Zr2Al3 (Fdd2, No. 43) | DFT-r2SCAN | formation energy -0.58 eV atom⁻¹; vs expt.: formation enthalpy = -298 kJ/mol (orthorhombic Al3Zr2 type (oF40), 298 K, solution calorimetry in liquid Al)
Sn4P5N3 (R3, No. 146) | DFT-PBEsol | formation energy 0.14 eV atom⁻¹
Pb2SnSiAs4 (I-4, No. 82) | DFT-PBEsol (remark: doubtful: it relaxed to a cell whose proportions differ from the given one's by over 8%) | formation energy 0.09 eV atom⁻¹
LiBaOH (P4/nmm, No. 129) | DFT-HSE06 (remark: doubtful: it includes the strain energy of another functional's geometry) | formation energy -1.58 eV atom⁻¹
VMnIn (I4mm, No. 107) | DFT-HSE06 | formation energy 0.61 eV atom⁻¹
wurtzite CdO (P63mc) | DFT (LDA) (remark: doubtful: it includes the strain energy of another functional's geometry) | formation energy -1.16 eV atom⁻¹; vs expt.: CdO (fcc, Fm-3m): formation enthalpy = -258.2 kJ/mol (298 K)
HgTlF6 (P-1, No. 2) | BEEF-vdW | formation energy -1.46 eV atom⁻¹
Cu6SnWSe7S (R3m, No. 160) | DFT-r2SCAN | formation energy -0.39 eV atom⁻¹
Ba2CaZn3O3S3 (R3, No. 146) | optPBE-vdW | formation energy -1.99 eV atom⁻¹
rhombohedral LaFeO3 | DFT-HSE06 | formation energy -2.68 eV atom⁻¹; vs expt.: LaFeO3 (Pnma): formation enthalpy = -1374 kJ/mol (298 K)
Ru3GeSi2 (P4/mmm, No. 123) | LAK (remark: doubtful: it includes the strain energy of another functional's geometry) | formation energy -0.45 eV atom⁻¹
LaCu4Ga (Cmmm, No. 65) | DFT-HSE06 (remark: doubtful: it includes the strain energy of another functional's geometry) | formation energy -0.29 eV atom⁻¹
RbCuSe (I4/mmm, No. 139) | MACE-MPA-0 (machine-learned potential) | formation energy -0.65 eV atom⁻¹
Cu3AsS2Se2 (C2, No. 5) | MACE-MPA-0 (machine-learned potential) | formation energy -0.18 eV atom⁻¹
Ni2P (P-62m) | PET-OMat-S (machine-learned potential) | formation energy -0.51 eV atom⁻¹; vs expt.: formation enthalpy = -44 kcal/mol (298 K)
Ta3TiV2C6 (P3m1, No. 156) | DFT-HSE06 | formation energy -0.70 eV atom⁻¹